First-principles data

rhombohedral Pb2NCl (R-3m)
functional: LDA
C33: 126.8 GPa
C44: 34.59 GPa
ν_H: 0.349
polycrystalline longitudinal elastic wave velocity v_l: 3.278 km s⁻¹
isotropic aggregate V_S: 1.579 km s⁻¹
elastic-constant Debye temperature T_D: 192.0 K

tetragonal Li4Na2HgPb (P4/mmm)
functional: BLYP
C33: 40.17 GPa
C44: 15.52 GPa
ν_H: 0.312
polycrystalline longitudinal elastic wave velocity v_l: 2.805 km s⁻¹
isotropic aggregate V_S: 1.465 km s⁻¹
elastic-constant Debye temperature T_D: 175.8 K

trigonal Cd3Mg3SSe5 (P3m1)
functional: PBE
C33: 73.63 GPa
C44: 13.80 GPa
ν_H: 0.348
polycrystalline longitudinal elastic wave velocity v_l: 3.995 km s⁻¹
isotropic aggregate V_S: 1.928 km s⁻¹
elastic-constant Debye temperature T_D: 213.2 K

trigonal ordered WS0.5Se1.5 (P-3m1)
functional: PBE+D3(BJ)
C33: 67.38 GPa
C44: 22.52 GPa
ν_H: 0.193

tetragonal ordered Hg0.5Cd0.5Se0.5Te0.5 (P4/mmm)
functional: LDA
C33: 120.1 GPa
C44: 20.59 GPa
ν_H: 0.322
polycrystalline longitudinal elastic wave velocity v_l: 3.486 km s⁻¹
isotropic aggregate V_S: 1.786 km s⁻¹
elastic-constant Debye temperature T_D: 205.2 K

trigonal ordered Sc0.5In0.5N (P3m1)
functional: LDA
C33: 159.9 GPa
C44: 50.07 GPa
ν_H: 0.355
polycrystalline longitudinal elastic wave velocity v_l: 6.247 km s⁻¹
isotropic aggregate V_S: 2.964 km s⁻¹
elastic-constant Debye temperature T_D: 408.0 K

hexagonal PbSi2C3 (P6_3mc)
functional: r2SCAN
C33: 435.4 GPa
C44: 95.95 GPa
ν_H: 0.206
polycrystalline longitudinal elastic wave velocity v_l: 7.172 km s⁻¹
isotropic aggregate V_S: 4.364 km s⁻¹
elastic-constant Debye temperature T_D: 614.3 K

tetragonal ordered Cs0.5Rb0.5F (P4/mmm)
functional: PBE
C33: 43.88 GPa
C44: 8.85 GPa

tetragonal TiTa2N3 (I4/mmm)
functional: PBEsol
C33: 704.1 GPa
C44: 103.6 GPa
ν_H: 0.292
polycrystalline longitudinal elastic wave velocity v_l: 6.673 km s⁻¹
isotropic aggregate V_S: 3.615 km s⁻¹
elastic-constant Debye temperature T_D: 554.6 K

rhombohedral ordered Al0.5In0.5N (R-3m)
functional: PBEsol
C33: 469.3 GPa
C44: 121.6 GPa
ν_H: 0.240
polycrystalline longitudinal elastic wave velocity v_l: 7.638 km s⁻¹
isotropic aggregate V_S: 4.465 km s⁻¹
elastic-constant Debye temperature T_D: 674.9 K

tetragonal Bi2OS2 (P4/nmm)
functional: PBE+D3(BJ)
C33: 83.56 GPa
C44: 17.81 GPa

rhombohedral GaAlO3 (R32), with the lattice vectors of InAlO3
functional: r2SCAN
C33: 289.2 GPa
C44: 43.57 GPa
ν_H: 0.275
polycrystalline longitudinal elastic wave velocity v_l: 6.709 km s⁻¹
isotropic aggregate V_S: 3.740 km s⁻¹
elastic-constant Debye temperature T_D: 565.4 K

trigonal ordered HfS0.5Se1.5 (P3m1)
functional: PBE+D3(BJ)
C33: 45.55 GPa
C44: 13.40 GPa
ν_H: 0.209

trigonal YScInN3 (P3m1)
functional: PBEsol
C33: 343.3 GPa
C44: 89.13 GPa
ν_H: 0.260
polycrystalline longitudinal elastic wave velocity v_l: 7.171 km s⁻¹
isotropic aggregate V_S: 4.084 km s⁻¹
elastic-constant Debye temperature T_D: 579.8 K

wurtzite cadmium(II) sulfide (P6_3mc)
functional: r2SCAN
C33: 92.64 GPa
C44: 14.78 GPa
ν_H: 0.372
polycrystalline longitudinal elastic wave velocity v_l: 4.200 km s⁻¹
isotropic aggregate V_S: 1.895 km s⁻¹
elastic-constant Debye temperature T_D: 216.1 K
measured: C33 = 93.8 GPa (hexagonal, class 6mm), C44 = 14.89 GPa (hexagonal (6mm), single crystal), Poisson's ratio = 0.38 (hexagonal, polycrystal, 293 K), longitudinal speed of sound = 4.24 km/s (wurtzite), transverse speed of sound = 1.84 km/s (wurtzite), Debye temperature = 215 K (from elastic constants, low-temperature limit, T = 0)

tetragonal ordered In0.25Ga0.25Al0.5Sb (P-4m2)
functional: r2SCAN
C33: 80.64 GPa
C44: 36.72 GPa
ν_H: 0.265
Vickers hardness (empirical model): 4.418 GPa
polycrystalline longitudinal elastic wave velocity v_l: 4.318 km s⁻¹
isotropic aggregate V_S: 2.443 km s⁻¹

rhombohedral ordered Mg0.5Zn0.5S0.5Se0.5 (R3m)
functional: PBE
C33: 97.66 GPa
C44: 18.21 GPa

tetragonal LiBeP (P4/nmm)
functional: WC
C33: 124.4 GPa
C44: 43.78 GPa
ν_H: 0.209
polycrystalline longitudinal elastic wave velocity v_l: 8.020 km s⁻¹
isotropic aggregate V_S: 4.861 km s⁻¹
elastic-constant Debye temperature T_D: 681.5 K

trigonal ordered CuIn0.5Ga0.5O2 (P-3m1)
functional: r2SCAN
C33: 427.5 GPa
C44: 24.37 GPa
ν_H: 0.361
polycrystalline longitudinal elastic wave velocity v_l: 5.812 km s⁻¹
isotropic aggregate V_S: 2.711 km s⁻¹
elastic-constant Debye temperature T_D: 394.1 K

Ga4Te2SeS (P3m1)
functional: LDA
C33: 30.03 GPa
C44: 8.89 GPa
ν_H: 0.270

InGaS2 (P4/mmm)
functional: PBE
C33: 114.3 GPa
C44: 22.32 GPa
ν_H: 0.328
polycrystalline longitudinal elastic wave velocity v_l: 4.325 km s⁻¹
isotropic aggregate V_S: 2.189 km s⁻¹
elastic-constant Debye temperature T_D: 265.3 K

trigonal HfPtS4 (P3m1), with the lattice vectors of HfSnS4
functional: rev-vdW-DF2
C33: 9.90 GPa
C44: 4.67 GPa
ν_H: 0.186

ilmenite-type magnesium metagermanate (R-3)
functional: r2SCAN+rVV10
C33: 318.1 GPa
C44: 94.90 GPa
ν_H: 0.260
polycrystalline longitudinal elastic wave velocity v_l: 8.233 km s⁻¹
isotropic aggregate V_S: 4.688 km s⁻¹
elastic-constant Debye temperature T_D: 729.3 K
measured: longitudinal speed of sound = 7.97 km/s (ilmenite structure, polycrystal), transverse speed of sound = 4.21 km/s (ilmenite structure, polycrystal)

tetragonal Bi2O2S (bismuth oxysulfide) (I4/mmm)
functional: PBE+D3(BJ)
C33: 146.2 GPa
C44: 3.73 GPa
ν_H: 0.384

tetragonal PbSi2N4 (I-42d)
functional: GFN1-xTB (tight binding)
C33: 196.5 GPa
C44: 79.53 GPa
ν_H: 0.294
polycrystalline longitudinal elastic wave velocity v_l: 6.053 km s⁻¹
isotropic aggregate V_S: 3.270 km s⁻¹
elastic-constant Debye temperature T_D: 467.8 K

tetragonal Al3P2As (I-4m2)
functional: r2SCAN
C33: 130.7 GPa
C44: 64.37 GPa
ν_H: 0.258
Vickers hardness (empirical model): 7.521 GPa
polycrystalline longitudinal elastic wave velocity v_l: 7.333 km s⁻¹
isotropic aggregate V_S: 4.189 km s⁻¹

Al6PAs2Sb3 (P3m1)
functional: r2SCAN
C33: 135.1 GPa
C44: 33.20 GPa
ν_H: 0.256
Vickers hardness (empirical model): 5.740 GPa
polycrystalline longitudinal elastic wave velocity v_l: 5.509 km s⁻¹
isotropic aggregate V_S: 3.155 km s⁻¹

hexagonal tungsten carbide (P-6m2)
functional: PBEsol
C33: 989.0 GPa
C44: 321.9 GPa
ν_H: 0.207
polycrystalline longitudinal elastic wave velocity v_l: 7.143 km s⁻¹
isotropic aggregate V_S: 4.340 km s⁻¹
elastic-constant Debye temperature T_D: 656.4 K
measured: C33 = 972 GPa (single crystal, ultrasonic pulse-echo), C44 = 328 GPa (single crystal, ultrasonic pulse-echo), Poisson's ratio = 0.22 (hexagonal), longitudinal speed of sound = 7.18 km/s (ceramic, 98.5% dense, sound velocity measurement), transverse speed of sound = 4.4 km/s (ceramic, 98.5% dense, sound velocity measurement), Debye temperature = 617 K (from elastic constants, per gram-atom basis, average or preferred value)

trigonal ordered Ge0.25Si0.75C (P3m1), with the lattice vectors of SnSi3C4
functional: PBE
C33: 387.9 GPa
C44: 136.3 GPa

trigonal Sc2AlN3 (P-3m1)
functional: PBE
C33: 463.5 GPa
C44: 133.6 GPa

anti-Ruddlesden-Popper Ca4Sb2O (I4/mmm), on the lattice of Ca4Bi2O
functional: PBEsol
C33: 79.74 GPa
C44: 28.64 GPa
ν_H: 0.209
polycrystalline longitudinal elastic wave velocity v_l: 4.803 km s⁻¹
isotropic aggregate V_S: 2.913 km s⁻¹
elastic-constant Debye temperature T_D: 324.6 K

CdBi4Te7 (P-3m1)
functional: rev-vdW-DF2
C33: 39.59 GPa
C44: 20.44 GPa